Simulation summary

- In₄P₃Sb in P1, neutral V_In center (site 1 of 4), 32-atom cell, chemical potentials of the pure elements: r²SCAN+rVV10 (remark: doubtful: it includes the strain energy of another functional's geometry) E_f 2.57 eV
- CeIr₂Sn₂ in P4/nmm: PBEsol lattice parameter along the a axis 4.389 Å, c-axis lattice parameter 10.88 Å, crystallographic density D_x 12.07 g cm⁻³, mean nearest-neighbor separation 2.740 Å, smallest interatomic separation 2.544 Å [measured: a = 4.499, c = 10.044 Å (diffraction)]
- AgS₂ in Cc, neutral Ag_S center (site 4 of 4), S-rich environment, 36 atoms per supercell: PBEsol E_f 1.47 eV
- Nb₂Co₁₂P₇ in P6̄, neutral V_P center (next to 7 Co and 2 Nb), cell size N_atoms = 42: PBEsol average DOS within approximately ±0.4 eV of the Fermi level 0.890 states/eV per atom, spin polarization ratio near the Fermi energy -14.24 %, total magnetization of the cell 9.953 μ_B, maximum local spin moment 0.869 μ_B
- Ti₃WRu₄ in R3̄m: HSE06 (remark: doubtful: it includes the strain energy of another functional's geometry) E_form -0.66 eV per atom
- K4AuCuAsP in Cm: HSE06 theoretical band gap E_g 1.71 eV
- CaRhN in P4₂/mmc, neutral V_Rh center, 24-atom cell, chemical potentials of the pure elements: HSE06 (remark: doubtful: it includes the strain energy of another functional's geometry) E_f 2.25 eV
- VRh₇ in Fm3̄m, neutral Vac_V center, cell size N_atoms = 32: r²SCAN+SOC average DOS within approximately ±0.4 eV of the Fermi level 1.036 states/eV per atom
- La₂MnPt₉ in P4/mmm, neutral Mn_Pt center (site 1 of 4), cell size N_atoms = 24: WC average DOS within approximately ±0.4 eV of the Fermi level 0.600 states/eV per atom, spin polarization ratio near the Fermi energy 19.89 %, total magnetization of the cell 13.28 μ_B, maximum local spin moment 3.982 μ_B
- PbSn₂S₂Se in Cmc2₁, (001) face, slab thickness = 8.8 Å: HSE06 ionization potential 4.88 eV
- CuS2 in R-3m, (10-10) surface, 8.4 Å film: r²SCAN (remark: doubtful: the cells may differ in a second way, such as a distortion that only some of them made, so their differences needn't come from the stated change) average DOS within approximately ±0.2 eV of the Fermi level 0.344 states/eV per atom
- CdSnO3 in Pnma, Tl substituting for Cd, 1 in 8: r²SCAN substitution energy 2.05 eV
- YbZnSn, (112̄0) surface slab, approx. thickness 9 Å, Pb instead of the outermost Sn: HSEsol electron work function 3.81 eV
- Sc2Hf3NbN6 in C2/m, neutral N vacancy (site 1 of 2), 36-atom cell: PBEsol average DOS within approximately ±0.4 eV of the Fermi level 0.274 states/eV per atom
- K2SnBr4 in C2/m, (100) surface, 12.4 Å film: optB88-vdW ionization potential 6.41 eV
- Y₃PtZn₃Si₂ in P6̄2m, (101̄0) face, slab thickness = 17.6 Å: HSE06 electron work function 3.00 eV
- Pt₅SSe₉ in P3m1, neutral V_Se center (site 7 of 9), cell size N_atoms = 45: r²SCAN+D3(BJ) average DOS within approximately ±0.4 eV of the Fermi level 0.238 states/eV per atom
- ScRu2Ga2 in P4/mbm, neutral Sc-on-Ru antisite, 30-atom cell, from the pure elements: PET-OMAD-S (machine-learned potential) (remark: doubtful: the cell's symmetry or starting geometry may have kept it from a lower structure) E_f 0.30 eV
- Hg₃S₂Se in Cc: Stillinger-Weber (force field) V/N 26.1 A^3/atom
- HfIrCoAl in F4̄3m, neutral V_Ir center, 32-atom cell, chemical potentials of the pure elements: r²SCAN (remark: doubtful) E_f 3.08 eV
- HfSi, (001) surface slab, approx. thickness 8 Å, Ta instead of the outermost Hf: PBEsol theoretical band gap E_g 0.00 eV
- Mg₂SiO₄ in Fd3̄m, Au_Si center, sublattice concentration 1/8: r²SCAN lattice parameter along the a axis 8.142 Å, doped-site bond distance d_avg, averaged over the 4 nearest neighbours 2.019 Å, lattice volume change on a per-atom basis 3.010 %
- V₂O₅ in Cc: r²SCAN theoretical width of the largest electronic gap close to E_F 1.899 eV, theoretical ε(lowest unoccupied) − ε(highest occupied) 1.899 eV [measured: V2O5 (Pmmn): band gap = 2.23 eV]
- ZrAgCu in P6̄m2: HSE06 average DOS within approximately ±0.4 eV of the Fermi level 0.553 states/eV per atom
- AlB₃PSbAs₂ in Cm: PET-MAD-S 1.6 (machine-learned potential) bulk modulus K 103 GPa
- Sr₄HfTiO₈ in Cmmm: r²SCAN V/N 14.4 A^3/atom
- BaSr₃IrS₆ in R3̄c: r²SCAN 589 nm reflectivity 21.86 %, index of refraction at 589 nm 2.748, extinction coefficient κ (λ = 589 nm) 0.140, index of refraction at 193 nm 2.130, extinction coefficient κ (λ = 193 nm) 1.303
- ZnSe in Pmmn, (010) surface, 6.1 Å film: r²SCAN surface energy per unit area 0.26 J/m² [measured: ZnSe (F-43m): surface energy = 0.6 J/m² ((110) face, fracture energy, fracture experiments)]
- Ni₃CuSn₃ in Cm, (010) face, slab thickness = 4.0 Å: r²SCAN+rVV10 electron work function 4.70 eV
- Y3Ru2Al9 in Immm, neutral Al-on-Y antisite (17-fold site), 28-atom cell, from the pure elements: MS1 (remark: doubtful: it includes the strain energy of another functional's geometry) E_f 2.23 eV
- Sr₄IrS₆ in R3̄c: PBEsol 589 nm reflectivity 26.90 %, index of refraction at 589 nm 3.110, extinction coefficient κ (λ = 589 nm) 0.356, index of refraction at 193 nm 2.050, extinction coefficient κ (λ = 193 nm) 1.650
- Pb5S2Se2Te in Cm, neutral Se vacancy (site 2 of 2), 30-atom cell: r²SCAN average displacement of first-nearest-neighbor atoms away from the defect site -0.112 Å, largest atomic shift in the host crystal 0.324 Å